Calculated properties

Within PBE+D3(BJ), TaW2TiSe8 [Pmm2] is found to have an electronic density of states near the Fermi level (within about 0.4 eV) of 0.506 states/eV per atom.
As measured, BaZrO3 (Pm-3m) at ambient pressure has a Debye temperature of 544 K (from elastic constants, ultrasonic pulse echo). Within r2SCAN, cubic barium zirconium oxide [Pm-3m] (at 4 gigapascals) is found to have a v_L (polycrystal) of 7.143 km/s, a polycrystalline shear wave velocity of 4.103 km/s and a Debye temperature Θ_D from the average sound velocity of 556.0 K.
B₄Co₃LaO₁₂ [R32] was studied in SevenNet-0 (machine-learned potential), where its VRH shear modulus G equals 12.25 GPa, its aggregate Young's modulus Y (VRH) equals 35.17 GPa, its elastic stiffness coefficient c11 equals 139.5 GPa, its elastic stiffness coefficient c12 equals 132.4 GPa, its elastic stiffness coefficient c13 equals 53.54 GPa and its elastic stiffness coefficient c33 equals 109.0 GPa.
Within LDA, TiSi3O8 [R-3m] (-0.75% biaxial strain in the (11-20) plane) is found to have a directionally averaged hole effective mass (harmonic mean) of 1.447 m0.